Computed values

At the optB88-vdW level, TiWS2Te2 (space group P-6m2, No. 187) (+2% axial strain along [11-20] at fixed cross-section) shows a largest atomic spin magnetic moment of 0.153 μ_B.
According to PET-OMat-S (machine-learned potential), MgAgAl4 (space group C2/m, No. 12) (under biaxial strain of +2.4% in the (001) plane) has a min. optical phonon freq. at Γ (imag. as negative) of 73.48 cm⁻¹.
According to r2SCAN meta-GGA, Ba3FeBi2O9 (space group P-3m1, No. 164) ([11-20], [1-100] shear strain component = +4.5%) has a DOS near E_F (about ±0.4 eV) of 0.085 states/eV per atom, a degree of spin polarisation around E_F of -19.18 %, a largest atomic spin magnetic moment of 3.842 μ_B, an E(ε) − E(0) of 6.898 meV/atom and a tangential stress of 3.290 GPa.
At the r2SCAN meta-GGA level, NaGeAs (space group R3m) shows a hole effective mass (harmonic mean over directions) of 0.361 m₀.
At the HSE06 hybrid DFT level, W6MoRh (space group Cmmm, No. 65) shows a DOS near E_F (about ±0.2 eV) of 0.615 states/eV per atom.
According to DFT (PBEsol), ZrTiPbO2 (space group Cmcm) (remark: doubtful) has a bulk elastic modulus of 85 GPa.
At the DFT (PBEsol) level, Li2SrSe2 (space group P-3m1, No. 164) shows a min. optical phonon freq. at Γ (imag. as negative) of 101.0 cm⁻¹, a directionally averaged lattice thermal conductivity κ_L at room temperature of 8.290 W/m-K, an in-plane (⊥ c) lattice thermal conductivity at room temperature of 8.725 W/m-K, a c-axis lattice thermal conductivity at room temperature of 7.419 W/m-K, an orientation-averaged phonon thermal conductivity at room temperature for isotopically pure material of 8.741 W/m-K and a mean electronic dielectric constant ε_∞ of 4.937.
At the HSE06 hybrid DFT level, α-ZnP2 (space group P43212) (+3% biaxial strain in the (001) plane) shows a calculated bandgap energy of 2.0 eV. Experiment gives unstrained ZnP2 (P43212) a band gap of 2.1 eV (single crystal, indirect gap).
According to rMS-RPBEl, Nb3W5 (space group Im-3m, No. 229) (at the lattice parameters of V3W5) has a DOS near E_F (about ±0.2 eV) of 0.414 states/eV per atom.
At the LDA (VWN) level, δ-Pd2Al3 (under biaxial strain of +1% in the (11-20) plane) shows a DOS near E_F (about ±0.2 eV) of 0.236 states/eV per atom.
According to r2SCAN meta-GGA, IrCu2 (space group C2/m, No. 12) has a formation energy of 0.2 eV/atom.
At the DFT (PBEsol) level, Pd3Pb (space group Pm-3m) shows a bulk elastic modulus of 160 GPa.
At the MACE-MPA-0 (machine-learned potential) level, ZrNbW2N2 (space group Amm2) shows a V/N of 14 A^3/atom.
At the HISS level, Ni3SnN (space group Pm-3m) (+1.5% biaxial strain in the (111) plane) shows a calculated bandgap energy of 0.0 eV.
According to PBEsol+SOC, SrCu3Zn2 (space group P6/mmm) (remark: doubtful: it includes the strain energy of another functional's geometry) has a formation energy of -0.1 eV/atom.
At the PBEsol+SOC level, TiCu2Ga (space group Fm-3m, No. 225) shows a DOS near E_F (about ±0.2 eV) of 0.413 states/eV per atom and a mean Fermi speed of 4.998 10⁵ m/s.
At the MACE-MPA-0 (machine-learned potential) level, NbRhCu4 (space group F-43m, No. 216) shows a min. optical phonon freq. at Γ (imag. as negative) of 92.73 cm⁻¹.
At the PBEsol on HSE06 bands+SOC level, Ca2STe (space group R3m, No. 160) shows a direction-averaged μ_e at room temperature of 82.05 cm2/V·s, a basal-plane component of the electron mobility tensor at room temperature of 76.40 cm2/V·s and an electron mobility along the c axis at room temperature of 93.34 cm2/V·s.
According to RPA@r2SCAN, Sr2GaNbO6 (space group I4/m, No. 87) has a formation energy of -3.0 eV/atom.
According to SevenNet-l3i5 (machine-learned potential), Ba2ScSnO6 (space group Fm-3m, No. 225) has a V/N of 15 A^3/atom.
At the HISS+SOC level, Ba2SrNa (space group F-43m) (on the lattice of Ba2SrCa) shows a calculated bandgap energy of 0.0 eV.
According to evGW0@r2SCAN, Ba2Sr2P2O (space group I4/mmm, No. 139) (under biaxial strain of +2% in the (001) plane) has a calculated bandgap energy of 1.5 eV.
At the PET-OMat-S (machine-learned potential) level, In4AlSb5 (space group R3m, No. 160) shows a V/N of 35 A^3/atom.
At the HSE06 hybrid DFT level, NbNi (space group P21/m, No. 11) shows a formation energy of -0.1 eV/atom. Experiment gives NbNi (phase not stated) a formation enthalpy of -0.234 eV/atom.